First-principles data

formula	symmetry	case	experiment	method	remark	result
CaInAs	P3m1	-	-	GGA-PBE	without LO-TO splitting	ω_max(Γ) 182 1/cm
TaSbO5	I4mm	-	-	r²SCAN	-	calculated energy band gap 2.36 eV
ordered Hf0.4Ti0.6N	Immm, #71	-0.8% biaxial strain in the (001) plane	-	CHGNet 0.3.0 (machine-learned potential)	-	mean atomic volume 10.4 A^3/atom
In2AlGaSb3As	Amm2, #38	-	-	GGA-PBEsol	-	B0 50 GPa
CeHgSn	P6_3mc, #186	-	-	GGA-PBEsol	doubtful	DOS near EF (about ±0.2 eV) 2.426 states/eV per atom
SnMoO5	Amm2, #38	-	-	GGA-PBEsol	-	calculated density 5.022 g/cm³; average distance from each atom to its closest neighbor 1.889 Å; unit-cell edge length a 3.790 Å; unit cell dimension b 3.783 Å; c lattice constant 13.59 Å; average Mo-site bond length (6 nearest neighbors) 1.916 Å
rutile stannic oxide	-	at 4 GPa	SnO2 (P42/mnm) at ambient pressure: volume = 11.97 Å³/atom (diffraction)	MACE-MPA-0+D3(BJ) (machine-learned potential)	-	mean atomic volume 12.1 A^3/atom
orthorhombic magnesium germanium nitride	-	-	-	DFT-LDA	-	maximum distance from N to its first-shell neighbors 2.085 Å